ordered Ba0.5Sr0.5LaNO (R3m), (1,1) superlattice by r²SCAN -> average volume per atom 19.0 Å³ per atom
In2Au4BiSb (Amm2), (2,2) superlattice by BEEF-vdW -> average volume per atom 24.1 Å³ per atom
TaWS4 (R3m), (2,2) superlattice by rVV10 -> average volume per atom 19.2 Å³ per atom
Cd4MgHgSe4Te2 (Pmm2), (1,1) superlattice by PBEsol+D3 -> average volume per atom 28.7 Å³ per atom
ordered BaMo0.5W0.5O4 (I-4), (1,1) superlattice by r²SCAN -> average volume per atom 16.8 Å³ per atom
ordered NiZr0.5Ti0.5 (Pm), (1,1) superlattice by PET-OMat-S (machine-learned potential) -> average volume per atom 15.3 Å³ per atom
MgAl2Se4 (I-4) by TPSS -> average volume per atom 25.9 Å³ per atom
PdCuTe2Se2 (P2), (4,4) superlattice by PBEsol -> average volume per atom 21.6 Å³ per atom
ordered ZnS0.5Se0.5 (I-42d) by PBEsol -> average volume per atom 20.7 Å³ per atom
CoIn2 (I4/mcm) by HSE06 (remark: doubtful) -> average volume per atom 19.0 Å³ per atom [measured: CoIn2 (Fddd): volume 18.46 Å³/atom (diffraction)]
ScInTe2 (P-6m2), (2,2) superlattice by r²SCAN -> average volume per atom 32.4 Å³ per atom
Y4Ru2Zn2BC (P4/mmm), (1,1) superlattice by r²SCAN -> average volume per atom 19.5 Å³ per atom
ordered Sn0.5Ge0.5S0.25Se0.75 (Pm), (2,2) superlattice by rev-vdW-DF2 -> average volume per atom 25.0 Å³ per atom
TiAl2 (Cmmm) by MS-PBEl -> average volume per atom 16.0 Å³ per atom [measured: volume 16.09 Å³/atom (diffraction)]
NbCuNi (Imma), (1,1) superlattice by SevenNet-l3i5 (machine-learned potential) -> average volume per atom 13.5 Å³ per atom
V2Co3Rh3 (R-3m), (1,1) superlattice by r²SCAN -> average volume per atom 12.2 Å³ per atom
MnPtNi6 (P4/mmm), 2 + 2 superlattice by r²SCAN -> average volume per atom 11.6 Å³ per atom
A15 Ta3Pt by r²SCAN -> average volume per atom 17.3 Å³ per atom
LiIn2AsS2 (I-4m2) by r²SCAN -> average volume per atom 24.6 Å³ per atom
LaZrMn4 (F-43m), 1 + 1 superlattice by PBEsol -> average volume per atom 15.2 Å³ per atom
Zr2Co (I4/mmm) by PBEsol -> average volume per atom 17.6 Å³ per atom [measured: Zr2Co (I4/mcm): volume 18.62 Å³/atom (diffraction)]
Pd3CuIn (C2/c) by HSE06 -> average volume per atom 15.4 Å³ per atom
MoFe3Co (Cm) by MACE-MPA-0 (machine-learned potential) -> average volume per atom 12.3 Å³ per atom
ZrSe2 (zirconium diselenide) (R-3m) by r²SCAN+rVV10 -> average volume per atom 26.0 Å³ per atom
Co4Ag2AlSn (P4/mmm), (2,2) superlattice by PBEsol -> average volume per atom 13.2 Å³ per atom
L21 TaCo2Al by EAM (force field) -> average volume per atom 13.7 Å³ per atom
ordered CrCoAl0.5Ga0.5 (Amm2), (1,1) superlattice by MACE-MPA-0 (machine-learned potential) -> average volume per atom 11.7 Å³ per atom
ordered MnCo2Si0.5Ge0.5 (P4/nmm), (2,2) superlattice by PBEsol -> average volume per atom 11.0 Å³ per atom
LiCo2Si (Fm-3m) by rMS-RPBEl -> average volume per atom 10.0 Å³ per atom
HgIn2S4 (mercury indium sulfide) (I-4) by PBEsol -> average volume per atom 25.3 Å³ per atom [measured: HgIn2S4 (Fd-3m): volume 22.57 Å³/atom (diffraction)]
Zn2Si (Fm-3m) by PBEsol -> average volume per atom 16.4 Å³ per atom
Ta3FeNi (Cmme), (2,2) superlattice by PET-OMat-S (machine-learned potential) -> average volume per atom 15.4 Å³ per atom